Calculated properties

Q: What does PBEsol give for Cs4NaAgTa2S8 [F222]?
A: The mean separation ⟨d⟩ between sodium and its 4 closest neighbors is 2.643 Å.

Q: What does PBE give for AuNiSb₂ [P3̄m1, no. 164] (remark: without LO-TO splitting)?
A: The ω_max(Γ) is 186 cm-1.

In the lab, the (110) surface of GaSb (F-43m) shows an electron affinity of 4.06 eV (single crystal, (110) face, photoelectric threshold minus gap).
Q: What does LAK give for the (110) surface of zinc-blende GaSb [F-43m] (6.5 Å film)?
A: The conduction band minimum below the vacuum level is 4.55 eV.

Q: What does HSE06@PBE give for a two-dimensional crystal of In₂SSe [R3m, no. 160] (4 layers thick)?
A: The computed E_g is 1.36 eV.

Task: estimate the r2SCAN+rVV10 result for neutral Sn on the Ge site (site 2 of 4) in Ge₄SeSnTe₄ [Cm, no. 8] (periodic cell with 30 atoms).
Answer: mean radial displacement of the defect's first coordination shell (positive outward) 0.112 Å and largest host-atom relaxation distance 0.116 Å

Q: What does LDA give for the (001) surface of Cu2As [P4/nmm] (17.8 Å film) (remark: doubtful: it includes the strain energy of another functional's geometry)?
A: The E_surf is 1.01 J m⁻².

Q: What does PBEsol give for Zr incorporated on the Hf sublattice in CHfNTi [P4/mmm, no. 123] (25% Zr-doped, at a (001) biaxial strain of +0.5% (ordered structure's axes))?
A: The electronic DOS in a window of about ±0.4 eV centered on the Fermi energy is 0.288 states/eV per atom.

Q: What does PBEsol give for an As₃Ga₂In₃P₂(112̄0) slab [R3m, no. 160] (film thickness 4.1 Å)?
A: The conduction band minimum below the vacuum level is 3.69 eV.

Q: What does LDA give for AlN₂Sc [C2/m, no. 12] ((001) biaxial strain ε = +1% (a {311} plane of the underlying cubic structure))?
A: The computed maximum gap around the Fermi energy is 0.605 eV and the computed gap between the highest occupied and lowest unoccupied levels is 0.605 eV.

Task: estimate the r²SCAN result for neutral Pd on the Cu site (site 1 of 3) in Au₄Cu₃PdSn₄ [C2/m, no. 12] (periodic cell with 36 atoms).
Answer: electronic DOS in a window of about ±0.4 eV centered on the Fermi energy 0.333 states/eV per atom

Task: estimate the PET-OMat-S (machine-learned potential) result for a ScZn₂(0 0 1) slab [I4₁/amd, no. 141] (film thickness 5.9 Å).
Answer: E_surf 0.85 J m⁻²

Task: estimate the PBE result for the (010) surface of Zr2PtNi [P21/m] (8.4 Å film).
Answer: electronic DOS in a window of about ±0.2 eV centered on the Fermi energy 0.906 states/eV per atom

Experiment gives HgI2 (P42/nmc) a volume of 39.46 Å³/atom (diffraction).
Q: What does MACE-MPA-0+D3(BJ) (machine-learned potential) give for red HgI₂?
A: The average volume per atom is 40.5 Å³/atom.

Q: What does MACE-MPA-0 (machine-learned potential) give for C₂GeSi [P4/mmm, no. 123]?
A: The bulk elastic modulus is 186 GPa.

As measured, SnO (P4/nmm) has an electron affinity of 3.8 eV (printed film about 4 nm thick, UPS).
Q: What does PBEsol+D3(BJ) give for a sheet of α-SnO [P4/nmm] (5 layers)?
A: The conduction band minimum below the vacuum level is 4.10 eV.

Q: What does rev-vdW-DF2 give for a PtW(0 0 1) slab [Pmma, no. 51] (film thickness 15.0 Å)?
A: The electronic DOS in a window of about ±0.2 eV centered on the Fermi energy is 0.756 states/eV per atom.

Q: What does PBE0 give for Cl₈HfZr [P2, no. 3] (remark: doubtful: it includes the strain energy of another functional's geometry)?
A: The ΔH_mix relative to HfCl₄ (P2/c) and ZrCl₄ (P2/c) is -0.110 meV/atom.

Task: estimate the PBEsol result for a (101̄1) thin film of OTi (ca. 7 Å thick, outermost oxygen exchanged for nitrogen).
Answer: workfunction 3.78 eV

Task: estimate the PBEsol result for a two-dimensional crystal of Ge₂Se₇Sn₂Te.
Answer: E_form -0.17 eV/atom

Q: What does PBE give for a neutral W vacancy defect in MoO₆W [P4mm, no. 99] (periodic cell with 32 atoms)?
A: The computed maximum gap around the Fermi energy is 1.726 eV and the computed gap between the highest occupied and lowest unoccupied levels is 0.000 eV.

Measurements on PtTe2 (P-3m1) find a volume of 24.43 Å³/atom (diffraction).
Task: estimate the PBE+D3(BJ) result for moncheite (PtTe₂).
Answer: average volume per atom 24.1 Å³/atom

Task: estimate the MACE-MPA-0+D3(BJ) (machine-learned potential) result for BiSbSeTe₂ [R3m, no. 160].
Answer: average volume per atom 31.0 Å³/atom

Task: estimate the revPBE result for a L12 Fe₃Ge(1 1 1) slab (film thickness 8.3 Å).
Answer: electronic DOS in a window of about ±0.2 eV centered on the Fermi energy 0.636 states/eV per atom, spin polarisation of the electronic states near the Fermi level -53.72 % and maximum spin magnetic moment on a single atom 2.334 μB

Task: estimate the HSE06 result for a GaN₄ScY₂(112̄0) slab [R3m, no. 160] (film thickness 4.9 Å).
Answer: conduction band minimum below the vacuum level 2.10 eV

When Hg2K (Imma) is measured, the volume is 30.55 Å³/atom (diffraction).
Task: estimate the PET-MAD-S 1.6 (machine-learned potential) result for Hg₂K [Imma, no. 74].
Answer: average volume per atom 31.7 Å³/atom

In experiments on AlN (P63mc), the ionisation energy is 9.5 eV (air-exposed epitaxial film, unchanged after sputter and anneal, synchrotron ARUPS).
Q: What does HSE06@PBE give for the (10-10) surface of wurtzite AlN [P63mc] (10.7 Å film)?
A: The E_vac − E_VBM is 6.52 eV.

Q: What does PBE+D3(BJ) give for a Bi₂O₂Se(1 0 1) slab [I4/mmm, no. 139] (film thickness 7.4 Å) (remark: doubtful: it includes the strain energy of another functional's geometry)?
A: The E_surf is 0.70 J m⁻².

Task: estimate the PBEsol result for the (010) surface of GeSiO4 [Cmmm] (6.1 Å film).
Answer: average nearest-neighbor distance 1.778 Å, film thickness t from the outermost nuclear positions 5.592 Å and smallest interatomic separation 1.687 Å

Task: estimate the optB88-vdW result for a (001) film of AlAs (about 8 Å thick, with Sb for the outermost Al).
Answer: workfunction 4.70 eV

As measured, Ag (Fm-3m) has a bulk modulus of 101 GPa (fcc, 298 K).
Task: estimate the PBEsol result for fcc Ag.
Answer: bulk elastic modulus 119 GPa

Q: What does SevenNet-0 (machine-learned potential) give for Cd₂P₄Sb₂Zn [P4̄2m, no. 111]?
A: The average volume per atom is 25.8 Å³/atom.

Q: What does HSE06 give for a two-dimensional crystal of CdI₄Pb [P2/m, no. 10] (2 layers thick)?
A: The computed E_g is 3.05 eV.